When Zn3V4Zr2C3 (space group C2/c) is calculated with DFT-r2SCAN, the worst-axis ρ_0λ is 36.5 ×10⁻¹⁶ Ω m² and the transport spin polarization P_t is -3 %.
We ran r2SCAN+rVV10 on GeS (space group I4/m) and found that its in-plane (ab) hole effective mass is 0.84 m0 and its hole effective mass along the c axis is 5.3 m0. When GeS (orthorhombic layered, Pnma) is measured, the hole mass is 1.59 m_e (along b, 77 K, ARPES) and the hole mass is 2.44 m_e (along c, 77 K, ARPES).
We ran DFT-r2SCAN on CsPbF5 (space group Imma) and found that its electron effective mass along the a axis is 0.77 m0, its electron effective mass along c is 1.1 m0 and its electron effective mass along the b axis is 1.2 m0.
We ran DFT-r2SCAN on Pt2ZrSr (space group P4/mmm) and found that its absorptive part of the interband relative permittivity at 0.5 eV is 25, its absorptive part of the interband relative permittivity at 0.75 eV is 38, its absorptive part of the interband relative permittivity at 1 eV is 45, its absorptive part of the interband relative permittivity at 1.25 eV is 19, its absorptive part of the interband relative permittivity at 1.5 eV is 14 and its absorptive part of the interband relative permittivity at 2 eV is 13.
When CaPdC2O6 (space group R-3) is calculated with DFT-HSE06, the calculated band gap E_g is 3.30 eV.
We ran DFT-r2SCAN on NbNi3Ga2 (space group P4/mmm) and found that its absorptive part of the interband relative permittivity at 3 eV is 12 and its absorptive part of the interband relative permittivity at 5 eV is 11.
We ran r2SCAN+rVV10 on PdSe2I6 (space group P-1) and found that its mean Pd Bader volume is 19.8 Å³, its mean Se Bader volume is 24.9 Å³ and its mean I Bader volume is 42.2 Å³.
We ran r2SCAN+U on Na2NpF8 (space group I4/mmm) and found that its shortest Np–F bond length is 2.11 Å and its shortest Na–F bond length is 2.39 Å.